First-principles data

Within DFT-PBEsol, ScLu2TaO7 in Cmcm is found to have a bulk elastic modulus of 176 GPa. MgLu2SnO6 in R-3 was studied in DFT (LDA), where its theoretical smallest valence-to-conduction band gap at the same k-point equals 3.958 eV. Sc5FeS6 in P-31m was studied in PBEsol+SOC (remark: not the ground state), where its near-Fermi-level density of states (DOS, window half-width ≈ 0.4 eV) equals 0.566 states/eV per atom, its largest local spin magnetic moment μ_spin equals 2.447 μB and its max. abs. orbital moment on a single atom equals 0.105 μB. Within hybrid DFT (HSE06), Ga3Al5As4Bi4 in R3m is found to have a theoretical band gap of 0.00 eV. Ag2SiTeO6 in R3 was studied in DFT (r2SCAN), where its E_f equals -1.32 eV per atom. Within hybrid DFT (HSE06), CrB-type CaSi in Cmcm (-3% uniaxial strain along [100]) is found to have a volume of 23.3 Å³/atom. Experimentally, unstrained CaSi (Cmcm) has a volume of 24.22 Å³/atom (diffraction). Within DFT (r2SCAN), ordered CsSrP0.5As0.5 in P4mm is found to have a harmonic mean of the directional hole effective masses of 1.055 m₀. ScCuSnS3 in P21/m was studied in DFT (r2SCAN), where its static dielectric constant equals 31.1. Within DFT-PBEsol, cubic Ba2CaWO6 is found to have a static dielectric constant of 42.7. Within DFT (r2SCAN), La2SnSe4 in C2/m (same cell size and shape as Y2SnSe4) is found to have a static dielectric constant of 26.5. BeZn2Se3 in P3m1 (under 1 GPa pressure) was studied in r2SCAN+D4, where its theoretical smallest valence-to-conduction band gap at the same k-point equals 2.597 eV. Tl3TeBr in C2/m (+1.5% biaxial strain in the (100) plane) was studied in hybrid DFT (HSE06), where its minimum optical phonon frequency ω_min at the Γ point (imaginary modes negative) equals 13.86 cm⁻¹. Within r2SCAN+rVV10, CaTa2O6 in P4/mmm (remark: doubtful) is found to have an electron band mass of 0.43 m₀. Within DFT-PBEsol, Na2SrPbI6 in R3 is found to have a θ_D from elastic constants of 102.9 K. SrPb5Te6 in C2/m was studied in hybrid DFT (HSE06) (remark: without LO-TO splitting), where its highest Γ-point phonon frequency equals 122 cm⁻¹. Within mBEEF, KCoSe2 in R3m is found to have an E_f of -0.69 eV per atom. CuPbAsO4 in P-1 ((001) plane strained biaxially by -1.5%) was studied in DFT (r2SCAN), where its longest As bond length in the first coordination shell equals 1.710 Å and its strain perpendicular to the (001) plane equals 1.403 %. ordered MgGa1.5Al0.5O4 in R3m ((0001) plane strained biaxially by -1.5%) was studied in PET-OMAD-S (machine-learned potential), where its volume equals 9.9 Å³/atom. WRu2Si in P4/mmm was studied in DFT-PBEsol, where its ⟨ρλ⟩ (orientational average) equals 8.235 10⁻¹⁶ Ω m², its ρλ perpendicular to the c-axis equals 6.642 10⁻¹⁶ Ω m², its c-axis resistivity–mean free path product equals 15.84 10⁻¹⁶ Ω m², its ν (Hill average) equals 0.289, its longitudinal sound velocity v_l (polycrystalline) equals 6.332 km/s and its transverse elastic wave velocity in the polycrystal equals 3.450 km/s. Within hybrid DFT (HSE06), TiMo5Sb2 in P-4m2 is found to have a near-Fermi-level density of states (DOS, window half-width ≈ 0.2 eV) of 0.414 states/eV per atom. CsBa2TlI6 in R3 was studied in DFT-PBEsol (remark: doubtful), where its electron band mass equals 1.36 m₀. BaLiCuSi in R3m was studied in DFT (r2SCAN), where its ρλ perpendicular to the c-axis equals 21.23 10⁻¹⁶ Ω m² and its c-axis resistivity–mean free path product equals 43.81 10⁻¹⁶ Ω m². Within DFT (r2SCAN), BaAu2Bi2 in P21/m (on the lattice of BaAu2Sb2) is found to have a near-Fermi-level density of states (DOS, window half-width ≈ 0.2 eV) of 0.318 states/eV per atom. Within DFT-PBEsol, PdCuAl2 in Fm-3m is found to have an E_f of -0.56 eV per atom. Within DFT-PBEsol, RhSb in P63/mmc is found to have a volume of 18.8 Å³/atom. In experiments on RhSb (Pnma), the volume is 18.23 Å³/atom (diffraction). Within PET-OMAD-S (machine-learned potential), ordered CdS0.2Se0.4Te0.4 in R3m is found to have a bulk elastic modulus of 62 GPa. PbSi7 in P3m1 was studied in DFT-PBEsol, where its minimum optical phonon frequency ω_min at the Γ point (imaginary modes negative) equals 43.46 cm⁻¹. Within optB88-vdW, TaAs in I41md (at 8 GPa) is found to have a volume of 17.0 Å³/atom. Within MACE-MPA-0 (machine-learned potential), Ca2WO5 in C2/c is found to have a volume of 13.8 Å³/atom. Within r2SCAN+rVV10, ScHf2Zr2 in C2/m is found to have a near-Fermi-level density of states (DOS, window half-width ≈ 0.4 eV) of 1.332 states/eV per atom and an alloy formation enthalpy from the I4/m parent compounds ScZr4 and ScHf4 of 0.755 meV per atom. Within DFT (LDA), Y2SSe2 in R-3m is found to have an elastic modulus C13 of 14.41 GPa, an elastic modulus C33 of 44.38 GPa, an elastic modulus C44 of 8.16 GPa and a ν (Hill average) of 0.277. Within PET-OMAD-S (machine-learned potential), Mg4RhAg in P4/mmm (under 1.5 GPa pressure) (remark: without LO-TO splitting) is found to have a highest Γ-point phonon frequency of 343 cm⁻¹.